Computed values

crystal; space group; system; theory; mean atomic volume [A^3/atom]; experimental value
ScSb3Te6; R-3m, rhombohedral; -; r2SCAN+rVV10; 32.4; -
AuCaP; P6_3/mmc, hexagonal; -; r²SCAN; 20.8; volume 20.47 Å³/atom (diffraction)
CuAlTe0.75S1.25; I-42d, tetragonal; random-alloy phase; r2SCAN+rVV10; 21.2; -
CaSn0.875Zr0.125O3; Pnma, orthorhombic; random-alloy phase; r²SCAN; 12.4; -
Ba0.619Pb0.381TiO3; P4mm, tetragonal; random-alloy phase; r²SCAN; 13.0; -
Cd0.75Cr0.25Se; P6_3mc, hexagonal; random-alloy phase; r2SCAN+rVV10; 27.1; -
tetragonal PtO; -; -; r²SCAN; 12.9; volume 12.34 Å³/atom (diffraction)
Gd2Si0.125Ge0.875O5; P2_1/c, monoclinic; random-alloy phase; r²SCAN; 13.6; -
Zr8O3N; C2/m, monoclinic; -; r²SCAN; 16.2; -
Cu6Sr2P5; I4/mmm, tetragonal; -; r²SCAN; 15.8; volume 16.06 Å³/atom (293 K, diffraction)
Ga2Si2O7; P2_1/c, monoclinic; -; r²SCAN; 10.9; -
WO3; Pm-3m, cubic; -; r²SCAN; 13.7; WO3 (P21/c): volume 13.24 Å³/atom (diffraction)
Bi2Te1.133Se1.867; R-3m; random alloy; r2SCAN+rVV10; 31.5; -
In3AgAs2Te2; P-4m2, tetragonal; -; r2SCAN+rVV10; 30.7; -
RbSH·H2O; Cmc21; -; r2SCAN+rVV10; 16.0; -
Au3Rh2Ba8; C2/m, monoclinic; -; r²SCAN; 42.6; -
CuSrTeF; P4/nmm, tetragonal; -; r²SCAN; 20.7; -
Zn1.25Mg0.75PN3; Cmc2_1, orthorhombic; random-alloy phase; r²SCAN; 10.6; -
Cu2ZnSi0.25Ge0.75S4; Pmn2_1, orthorhombic; random-alloy phase; r²SCAN; 18.4; -
Mg3VCl8; R-3m; -; r2SCAN+U+rVV10; 22.0; -
Mn2Br3Cl; C2/m, monoclinic; -; r2SCAN+U+rVV10; 26.1; -
V3TiO9; Cc, monoclinic; -; r2SCAN+U; 15.4; -
Sc2Cs2Sb2S; I4/mmm, tetragonal; -; r2SCAN+rVV10; 33.4; -
RuCa2O4; Pbca, orthorhombic; -; r²SCAN; 12.7; volume 12.69 Å³/atom (diffraction)
VCrS4; C2, monoclinic; -; r2SCAN+rVV10; 18.5; -
PuCu2Br8; C2/m, monoclinic; -; r2SCAN+rVV10; 31.2; -
Pu2TeI2; R-3m, rhombohedral; -; r2SCAN+rVV10; 36.4; -
ZnSnSb1.5P0.5; I-42d, tetragonal; random-alloy phase; r2SCAN+rVV10; 28.6; -
Pb0.745Ba0.255S; Fm-3m, cubic; random-alloy phase; r2SCAN+rVV10; 27.9; -
Co2Mn; Cmcm, orthorhombic; -; r²SCAN; 11.7; -
CrP; Pnma, orthorhombic; -; r²SCAN; 13.9; volume 12.47 Å³/atom (diffraction)
PtCa2Ge3; P6/mmm, hexagonal; -; r²SCAN; 21.8; volume 21.75 Å³/atom (diffraction)